First-principles data

Task: estimate the a learned potential, harmonic, on a structure that the potential relaxed and DFT didn't result for Ta<sub>2</sub>MgO<sub>6</sub> [P4<sub>2</sub>/mnm].
Answer: lowest Γ-point optical phonon frequency from a machine-learned potential (negative if imaginary) -21 cm^-1, ω<sub>max</sub>(Γ) (MLIP, no LO-TO splitting) 905 cm^-1, MLIP-predicted frequency of the softest cell-doubling mode (negative for an unstable mode) -26 cm^-1, largest imaginary phonon frequency from a machine-learning potential (given as negative, 0 if none) -26 cm^-1 and upper limit of the phonon spectrum predicted by an ML potential 914 cm^-1

Task: estimate the r²SCAN+rVV10 result for CsSiPTe [C2].
Answer: pressure dependence of the mean index of refraction d⟨n⟩/dP 93.43 10⁻³ per GPa, stress-optical constant C<sub>max</sub> 106 per TPa, max. AOFM for longitudinal acoustic waves 351.94 10⁻¹⁵ s³/kg and largest Brillouin scattering figure of merit n⁷p²/ρv 4296.1 10⁻⁹ m² s/kg

Task: estimate the PBEsol result for CaCu2Zn3 [P6/mmm].
Answer: theoretical density 6.37 g/cc and total density of states (TDOS) at E<sub>F</sub> 0.42 per eV per atom

Task: estimate the PBEsol result for Al<sub>2</sub>LiSe<sub>3</sub>I [Cm].
Answer: cell volume per atom 26.2 Å³ per atom

Task: estimate the r²SCAN+rVV10 result for WHg<sub>2</sub>O<sub>4</sub> [C2/c].
Answer: cell volume per atom 16.0 Å³ per atom

Task: estimate the r2SCAN result for RbAsF<sub>7</sub>B [P-1].
Answer: theoretical density 2.93 g/cc, energy above the convex hull of competing phases 28 meV per atom and atomisation energy per atom 4.43 eV per atom

Task: estimate the PBEsol result for Ga<sub>2</sub>BaO<sub>4</sub> [I-4].
Answer: heat of formation -2.23 eV per atom

Q: What does r2SCAN give for Zr<sub>5</sub>Si<sub>3</sub> [I4/mcm]?
A: The cell volume per atom is 19.1 Å³ per atom.
As measured, Zr5Si3 (P63/mcm) has a volume of 18.71 Å³/atom (diffraction).

Q: What does r2SCAN give for Sn<sub>4</sub>Co<sub>4</sub>Pa<sub>3</sub>Th [I-42m]?
A: The heat of formation is -0.39 eV per atom.

Q: What does r²SCAN+rVV10 give for MgBaAs<sub>2</sub>O<sub>7</sub> [P2<sub>1</sub>/c]?
A: The phonon energy ħω below which 90% of the lattice screening arises is 116 meV.

Task: estimate the DD-r²SCANH with spin-orbit coupling result for TlBa2VO6 [Fm-3m].
Answer: smallest vertical gap relative to the band gap E<sub>g</sub>, both from DD-r2SCANH 0.17 eV

Q: What does r2SCAN give for marcasite-type RuP2 [Pnnm]?
A: The static ε<sub>r</sub> is 28.5.

Q: What does r²SCAN+rVV10 give for Sr<sub>2</sub>TlAsTe<sub>4</sub> [Cm] (remark: without LO-TO splitting)?
A: The ω<sub>max</sub>(Γ) is 176 cm^-1.

Task: estimate the r2SCAN result for Li6AuZn [Pm-3].
Answer: heat of formation -0.21 eV per atom

Task: estimate the r²SCAN+rVV10 result for HfCs<sub>2</sub>I<sub>6</sub> [P-3m1].
Answer: total magnetic moment per atom 0.00 μ_B/atom

Task: estimate the r²SCAN+rVV10 result for NbSeS2 [P-1].
Answer: average effective mass of the heavier carrier 1.10 m₀

Task: estimate the DD-r²SCANH with spin-orbit coupling result for Pb2InNbO6 [Imm2].
Answer: calculated band gap E<sub>g</sub> 4.28 eV

Q: What does PBEsol give for InTlLi<sub>2</sub> [Fm-3m]?
A: The heat of formation is -0.28 eV per atom.

Task: estimate the r2SCAN result for WGaCs<sub>3</sub>O<sub>6</sub> [P2/m].
Answer: heat of formation -2.21 eV per atom

Task: estimate the PBEsol, for the best-conducting or the mean polarisation result for BaHg2In6 [P4/mmm] (wavelength: 633, thickness: 10).
Answer: lowest plasmon energy (best-conducting or mean polarization) 10.05 eV

Q: What does r2SCAN give for Rb2LiSeI [No. 129]?
A: The theoretical density is 3.56 g/cc, the energy above the convex hull of competing phases is 59 meV per atom and the atomisation energy per atom is 2.83 eV per atom.

Q: What does HSE06 give for In<sub>2</sub>Ba<sub>3</sub>O<sub>6</sub> [I4/mmm]?
A: The heat of formation is -2.20 eV per atom.

Task: estimate the r²SCAN+rVV10 result for Bi<sub>2</sub>O<sub>2</sub>Se [I4/mmm].
Answer: cell volume per atom 18.3 Å³ per atom
In experiments on it, the volume is 18.49 Å³/atom (diffraction).

Task: estimate the r2SCAN result for Sc<sub>2</sub>Ba<sub>3</sub>O<sub>5</sub>Te [P4/mmm].
Answer: theoretical density 5.62 g/cc and atomisation energy per atom 6.00 eV per atom

Task: estimate the r²SCAN+rVV10 result for Pd<sub>2</sub>CaSrN<sub>2</sub> [Pmmm].
Answer: heat of formation -0.61 eV per atom

Task: estimate the HSE06 result for V<sub>2</sub>Pb<sub>2</sub>BaO<sub>8</sub> [R-3m].
Answer: calculated band gap E<sub>g</sub> 4.42 eV

Task: estimate the optB86b-vdW result for Zn<sub>2</sub>P<sub>2</sub>S<sub>6</sub> [C2/m].
Answer: total magnetic moment per atom 0.00 μ_B/atom

Task: estimate the r2SCAN result for IrRhSr [Imma].
Answer: cell volume per atom 19.0 Å³ per atom

Task: estimate the G₀W₀@r²SCAN result for InZrCl4F [C2/m] (gap: G0W0, wavelength: 230, thickness: 500).
Answer: calculated G₀W₀ quasiparticle gap to which the spectrum is aligned 4.63 eV

Q: What does PBEsol give for MgN6 [P63/m]?
A: The total magnetic moment per atom is 0.00 μ_B/atom.

Task: estimate the r2SCAN result for TlSe-type InGaTe2 [I4/mcm].
Answer: theoretical density 5.90 g/cc, energy above the convex hull of competing phases 103 meV per atom, atomisation energy per atom 2.80 eV per atom and total density of states (TDOS) at E<sub>F</sub> 0.00 per eV per atom

Q: What does r2SCAN give for Bi<sub>4</sub>Ba<sub>3</sub>RbO<sub>12</sub> [R32]?
A: The heat of formation is -1.82 eV per atom.